DFT results

monoclinic IrCu2Al6 in P2/m, monoclinic, at a pressure of 16 GPa
functional: r2SCAN
V/N: 15 Å³ per atom

rhombohedral Fe2Co2Pt in R3m, rhombohedral
functional: EAM (force field)
V/N: 12 Å³ per atom

rhombohedral ordered InP0.5As0.5 in R3m, rhombohedral, (0001) in-plane biaxial strain of +2.4%
functional: PBE+D3(BJ)
V/N: 28 Å³ per atom

alpha-quartz SiO2 in P3121, -1% biaxial strain in the (0001) plane
functional: Vashishta (force field)
V/N: 12 Å³ per atom
expt.: unstrained SiO2 (P3221): volume 12.54 Å³/atom (diffraction)

rock-salt InN
functional: GFN1-xTB (tight binding)
V/N: 14 Å³ per atom
expt.: InN (P63mc): volume 15.39 Å³/atom (diffraction)

orthorhombic ScNbSn4 in F222, orthorhombic, (010) in-plane biaxial strain of +3%
functional: PBE
V/N: 23 Å³ per atom

AsPN2Cl4 in Cm
functional: PBE+D3(BJ)
V/N: 24 Å³ per atom

monoclinic ordered W0.5Mo0.5Si2 in P2, monoclinic, ε_[100] = +1.5%, uniaxial
functional: PET-OMat-S+D3(BJ) (machine-learned potential)
V/N: 13 Å³ per atom

orthorhombic Zr3Ag3Hg2 in Pmm2, orthorhombic
functional: r2SCAN
V/N: 20 Å³ per atom

monoclinic ordered NiGe0.5Si0.5 in P21/m, monoclinic, at a pressure of 2.5 GPa
functional: PET-OMAD-S (machine-learned potential)
V/N: 12 Å³ per atom

CaCeZr2O7 in Imma, +1.5% biaxial strain in the (100) plane
functional: PBE
V/N: 14 Å³ per atom

tetragonal MnO2 in P42nm, tetragonal, at a pressure of 4 GPa
functional: PBE
V/N: 9 Å³ per atom
expt.: MnO2 (P42/mnm) at ambient pressure: volume 9.21 Å³/atom (diffraction)

rhombohedral CuInC2O6 in R-3, rhombohedral
functional: MACE-MPA-0 (machine-learned potential)
V/N: 11 Å³ per atom

trigonal Ti2SbAsTe5 in P3m1, trigonal
functional: optB88-vdW
V/N: 29 Å³ per atom

fcc Ag, at a pressure of 6 GPa
functional: WC
V/N: 16 Å³ per atom
expt.: Ag (Fm-3m) at ambient pressure: volume 16.87 Å³/atom (diffraction)

α-Sn
functional: GFN1-xTB (tight binding)
V/N: 34 Å³ per atom
expt.: volume 34.19 Å³/atom (diffraction)